Computed values

At the HSE06 level, MgWS₄ (magnesium tungsten sulfide) [#13] shows a computed smallest direct gap of 0.464 eV and a hole conductivity effective mass (directional harmonic mean) of 0.489 m_e.
According to MACE-MPA-0 (machine-learned potential), intermetallic CaYSn₂ [#123] has a C44 of 17.54 GPa, a VRH Poisson's ratio of 0.334, a longitudinal sound speed in the polycrystalline material of 3.533 km s⁻¹, a polycrystalline transverse sound velocity of 1.764 km s⁻¹ and a Debye temperature derived from elastic moduli of 195.2 K.
At the optPBE-vdW level, BaY₂O₃ (barium yttrium oxide) [#12] shows a ΔHf of -3.02 eV/atom.
At the BLYP level, intermetallic Sc₃CoNi₂ [#123] shows a net magnetic moment μ of 0.07 μB/atom.
At the HSE06 level, CdHgSTe [#160] (under biaxial strain of -3.6% in the (101̄0) plane) shows a computed energy gap of 0.00 eV.
According to MACE-MPA-0 (machine-learned potential), TiSi₂Se₆ [#162] has a softest optical mode frequency at q = 0 (negative if unstable) of 78.06 1/cm.
At the PBEsol level, intermetallic TaTiW₃ [#107] shows a C33 of 351.2 GPa, a C44 of 73.39 GPa, a polarization-averaged intraband plasma energy of 6.707 eV, an ωp (basal plane) of 7.223 eV, an orientationally averaged ρλ figure of merit of 6.582 10⁻¹⁶ Ω m² and a resistivity–mean free path product in the basal plane of 5.638 10⁻¹⁶ Ω m².
According to PBEsol, strontia [#194] (initial structure: P63/mmc) (remark: without LO-TO splitting) has an ω_max(Γ) of 317 1/cm. Experimentally, SrO (Fm-3m) has a highest zone-centre phonon of 224.2 cm⁻¹ (TO mode).
According to r2SCAN, wurtzite AlAs [P63mc] (-2.4% uniaxial strain along [0001]) has a lattice parameter a of 4.023 angstrom, a c-axis lattice parameter of 6.428 angstrom, a calculated density of 3.756 g cm⁻³, a mean nearest-neighbour distance of 2.435 angstrom, a distance from arsenic to the closest atom in its first coordination shell of 2.435 angstrom and a longest As bond length in the first coordination shell of 2.450 angstrom. When unstrained AlAs (zincblende, F-43m) is measured, the density is 3.7 g/cm³ (298 K).
At the HSE06 level, RbBrCl₂ [#166] shows a computed energy gap of 3.72 eV.
According to r²SCAN+rVV10, Ba₅PbSr₂Ta₄O₁₈ [#174] has a hole conductivity effective mass (directional harmonic mean) of 5.130 m_e.
According to vdW-DF-C09, NaGaSe₂ (sodium gallium selenide) [#166] has a ΔHf of -0.82 eV/atom.